Fe5N4 [R3m, No. 160]
functional: r²SCAN
V/N: 11.0 Å3/atom

CuNiMn6O12 [P1, No. 1]
functional: r²SCAN
V/N: 9.7 Å3/atom

VRhAs [Pnma, No. 62]
functional: r²SCAN
V/N: 14.7 Å3/atom

Li2Mg3Te4 [P-42m, No. 111]
functional: HSEsol
V/N: 29.4 Å3/atom

BaFeGe2O6 [C2/c, No. 15]
functional: r2SCAN+U
V/N: 13.7 Å3/atom

manganese tetrafluoride [P-1, No. 2]
functional: HSE
V/N: 12.7 Å3/atom

LaCuZn2 [Cmcm]
functional: GGA-PBE
V/N: 19.5 Å3/atom

Li2ZrV2O5 [C2/m, No. 12]
functional: r²SCAN
V/N: 9.6 Å3/atom

Fr3Ra2SbBr4 [R-3m]
functional: r2SCAN+rVV10
V/N: 39.9 Å3/atom

NiRu3Rh2 [P-62m, No. 189]
functional: r²SCAN
V/N: 13.1 Å3/atom

FeSc2O4(OH) [R3m, No. 160]
functional: r²SCAN
V/N: 10.9 Å3/atom

ZrZnAl2 [P4/mmm, No. 123]
functional: r²SCAN
V/N: 16.7 Å3/atom

NaCdAs [P6_3/mmc, No. 194]
functional: r2SCAN+rVV10
V/N: 23.4 Å3/atom
measured: NaCdAs (Pnma): volume 22.71 Å³/atom (diffraction)

Cu3MnO4 [Pmma]
functional: r²SCAN
V/N: 10.9 Å3/atom

Li3CuO2 [P4_2/mcm, No. 132]
functional: r2SCANh
V/N: 9.1 Å3/atom

TaNbN2 [I-4]
functional: r²SCAN
V/N: 10.7 Å3/atom

stannite copper magnesium tin sulfide
functional: HSE
V/N: 20.9 Å3/atom

Li4Ba5Cd2S9 [R3m, No. 160]
functional: r2SCAN+rVV10
V/N: 25.9 Å3/atom

Li2MnSn3O8 [P21/c]
functional: r2SCAN+U
V/N: 12.4 Å3/atom

AlIrS3 [R3c, No. 161]
functional: r2SCAN+rVV10
V/N: 16.7 Å3/atom

NbSiAs [P4/nmm, No. 129]
functional: GGA-PBE
V/N: 16.3 Å3/atom
measured: volume 16.04 Å³/atom (diffraction)

strontium yttrium oxide [Fd-3m, No. 227]
functional: r2SCAN+U
V/N: 16.7 Å3/atom
measured: SrY2O4 (Pnma): volume 14.58 Å³/atom (diffraction)

MnFe3SiN5 [Cc, No. 9]
functional: r²SCAN
V/N: 10.9 Å3/atom

ferric phosphate [C2/c, No. 15]
functional: r2SCAN+U
V/N: 13.3 Å3/atom
measured: FePO4 (P3121): volume 13.73 Å³/atom (diffraction)